Compound, Symmetry, System, experimental value, Method, Volume [Å³/atom]
NaBiTe2, R-3m, -, -, PET-MAD-S 1.6 (machine-learned potential), 33.1
Cd4Zn2SeS3Te2, C2, -4.5% biaxial strain in the (001) plane, -, Stillinger-Weber (force field), 25.0
TaNbAgCl12, P1, -, -, rVV10, 25.3
NiCuGa, Amm2, -, -, r²SCAN, 14.0
ordered Si0.5Ge0.5, P-6m2, +0.5% biaxial strain in the (0001) plane, -, GFN1-xTB (tight binding), 23.3
Pt2Ag2Zn, I4/mmm, -, -, vdW-DF3-opt1, 15.4
AuIrTe2, R-3m, -, -, HSE06, 27.1
PtPd, Pmmn, -, -, r2SCAN+SOC, 15.1
MgLaPt2P2, P-3m1, -, -, N12, 17.7
Ge3SSeTe4, P3m1, -, -, rVV10, 27.6
Al2B4As3PSb2, Cm, -, -, PBEsol, 17.7
orthorhombic SiS2, -, -, volume = 24.96 Å³/atom (diffraction), r2SCAN+D3(BJ), 24.1
Hf2Zr2CN3, P4mm, -, -, vdW-DF3-opt2, 12.0
VIr2Rh, P4/mmm, -, -, BEEF-vdW, 14.1
V2Al3, C2/m, +1% uniaxial strain along [001], -, PET-OMAD-S (machine-learned potential), 14.3
HfSeTe, P3m1, +3% biaxial strain in the (0001) plane, -, SCAN+rVV10, 29.1
CaMgPH, P4/nmm, -, -, PBEsol, 16.9
Ga3NAs2, P3m1, +2.4% biaxial strain in the (10-10) plane, -, HSEsol, 18.9
Ni3N, P6322, -1.2% biaxial strain in the (10-10) plane, -, r2SCAN+rVV10, 9.4
In4GaAlAs6, P3m1, -, -, r²SCAN, 26.6
NbWTi2C4, R3m, -, -, PET-OMAD-S (machine-learned potential), 10.2
Al3PAs2, Imm2, -3% biaxial strain in the (001) plane, -, GFN1-xTB (tight binding), 20.9
Ag2ZnSn, I-4m2, -, -, r²SCAN, 18.5
AuAlTe2, I-42d, -, -, r²SCAN, 30.0